{"compound": "ScPtNiZn", "space_group": "F222", "method": "HSE06 hybrid DFT", "calculated energy gap [eV]": 0.00}
{"compound": "InSb-I", "method": "HSE06 hybrid DFT", "remark": "doubtful: the gap is so narrow that the bands may be crossed or inverted", "calculated energy gap [eV]": 0.11, "measured": "band gap 0.18 eV (sphalerite, at Γ)"}
{"compound": "SrMn₂Sb₂", "space_group": "P3̄m1", "system": "(0001)-plane biaxial strain: +2%, cell clamped out of plane", "method": "PBEsol+DMFT", "remark": "not the ground state", "calculated energy gap [eV]": 0.00}
{"compound": "CaPdSb₂O₆", "space_group": "R3", "method": "r2SCAN meta-GGA", "remark": "doubtful: this method may have relaxed the cell to another structure than the given one", "calculated energy gap [eV]": 1.49}
{"compound": "Nb2MoAl", "space_group": "Ama2", "method": "r²SCAN+SOC", "calculated energy gap [eV]": 0.00}
{"compound": "CsTe", "space_group": "Pbam", "method": "LAK", "calculated energy gap [eV]": 1.46}
{"compound": "Ge₃Si", "space_group": "R3m", "method": "HSE06 hybrid DFT", "calculated energy gap [eV]": 1.02}
{"compound": "La₅YO₉", "space_group": "P3m1", "method": "GW (G₀W₀@PBEsol)", "calculated energy gap [eV]": 5.66}
{"compound": "Mg₂Zn₃S₄Se", "space_group": "R3m", "method": "r²SCAN0", "calculated energy gap [eV]": 4.00}
{"compound": "Ga4Se2Te3S", "space_group": "P1", "method": "HSE06 hybrid DFT", "calculated energy gap [eV]": 1.73}
{"compound": "MgWO₄", "space_group": "I4₁/a", "method": "DD-RSH-CAM", "calculated energy gap [eV]": 5.80, "measured": "MgWO4 (wolframite, P2/c): band gap 4.06 eV (direct, optical absorption)"}
{"compound": "BiSbV2O8", "space_group": "P2", "system": "+4.5% biaxial strain in the (100) plane, other dimensions held", "method": "revTPSS", "calculated energy gap [eV]": 2.58}
{"compound": "Zn2Si2PAs3", "space_group": "C2", "system": "+3% biaxial strain in the (001) plane", "method": "r²SCAN+D4", "calculated energy gap [eV]": 1.19}
{"compound": "NaH", "space_group": "P6₃/mmc", "method": "DFT-LDA", "calculated energy gap [eV]": 2.13}
{"compound": "Cu₂ZnSiS₂Se₂", "space_group": "Fmm2", "system": "(001)-plane biaxial strain: -3%, cell clamped out of plane", "method": "SCAN+rVV10", "calculated energy gap [eV]": 1.44}
{"compound": "InScGaY2N5", "space_group": "Cm", "method": "GGA-PBEsol", "calculated energy gap [eV]": 1.48}
{"compound": "Lu₂OSeF₂", "space_group": "R3̄m", "system": "ε_biax = -2% in the (112̄0) plane", "method": "GGA-PBEsol", "calculated energy gap [eV]": 2.69}
{"compound": "Fr2K2OBr2", "space_group": "I4/mmm", "system": "on the lattice of Fr2K2OI2", "method": "HSE06 hybrid DFT", "calculated energy gap [eV]": 2.14}
{"compound": "alpha-NSe", "method": "DFT-LDA", "calculated energy gap [eV]": 1.46}
{"compound": "GaAlB₂Sb₄", "space_group": "Cm", "method": "AM05", "calculated energy gap [eV]": 0.22}
{"compound": "Mn₃Si", "space_group": "Pm3̄n", "method": "DFT-LDA", "calculated energy gap [eV]": 0.00, "measured": "Mn3Si (Fm-3m): band gap 0 eV (a metal, no gap)"}
{"compound": "ZnO", "space_group": "R3m", "system": "+3% uniaxial deformation along [0001]", "method": "TASK", "calculated energy gap [eV]": 1.99, "measured": "unstrained ZnO (P63mc): band gap 3.37 eV (powder, 10 K, photoluminescence)"}
{"compound": "YSH", "space_group": "P6₃/mmc", "method": "HSE06 hybrid DFT", "calculated energy gap [eV]": 2.90}
{"compound": "LaY₃GePTe₂", "space_group": "Pm", "method": "r2SCAN meta-GGA", "calculated energy gap [eV]": 0.00}
{"compound": "Al₃SbS₄Se₂", "space_group": "Cm", "method": "RS-DDH", "calculated energy gap [eV]": 3.24}
{"compound": "wurtzite MgTe", "space_group": "P6₃mc", "system": "under +3% shear between [112̄0] and [11̄00]", "method": "HSE06 hybrid DFT", "calculated energy gap [eV]": 3.23, "measured": "unstrained MgTe (β, wurtzite, P63mc): band gap 3.49 eV (direct)"}
{"compound": "In2PbCl6", "space_group": "R3", "system": "on the lattice of In2PbBr6", "method": "HSE06 hybrid DFT", "calculated energy gap [eV]": 3.87}
{"compound": "RbLiO", "space_group": "P4/nmm", "system": "in the KLiO lattice", "method": "HSE06 hybrid DFT", "calculated energy gap [eV]": 4.71}
{"compound": "Zn3AsBr3", "space_group": "Pm", "method": "B1WC", "calculated energy gap [eV]": 2.10}
{"compound": "Pd₃Ni₃Ge₂Si", "space_group": "P6̄2m", "method": "r2SCAN meta-GGA", "calculated energy gap [eV]": 0.00}
{"compound": "SrHfO₃", "space_group": "R3̄c", "method": "DD-RSH-CAM", "calculated energy gap [eV]": 7.09, "measured": "SrHfO3 (cubic perovskite, Pm-3m): band gap 6.1 eV"}
{"compound": "Pd₃Zn", "space_group": "P6̄m2", "method": "HSE12s", "calculated energy gap [eV]": 0.00}